First-principles data

Crystal	Space group	Case	Functional	V/N [Å3/atom]	experiment
scandium sesquiselenide	Fddd	uniaxial strain ∥ [001]: +3%	DFT (r2SCAN)	24.7	-
HgMnSSe	Cm	-	DFT (r2SCAN)	25.7	-
GeSi3C3Sn	P3m1	-1% uniaxial strain along [0001]	DFT-PBEsol	13.9	-
body-centered tetragonal indium metal	-	-	DFT-PBEsol	25.8	volume 26.14 Å³/atom (diffraction)
Cu8Ge	I4/mmm	at 5 gigapascals	PET-MAD-S 1.6 (machine-learned potential)	11.4	-
NiMn2TiO6	R3	-	hybrid DFT (HSE06)	10.1	-
Ti4SnN2	Cmcm	-	DFT-PBEsol	13.0	-
CuNbO3	R-3	-	DFT (LDA)	10.9	CuNbO3 (C2/m): volume 13.54 Å³/atom (diffraction)
infinite-layer LaNiO2	-	uniaxial strain ∥ [001]: +0.8%	MACE-MPA-0 (machine-learned potential)	13.4	-
MgCd2SnO4	Imm2	-	r2SCAN+rVV10	16.0	-
HfSn2TiS8	C2/m	+1.2% (001) biaxial strain	hybrid DFT (HSE06)	23.0	-
Ba2UZnO6	Fm-3m	+3% biaxial strain in the (001) plane	DFT-PBEsol	15.0	-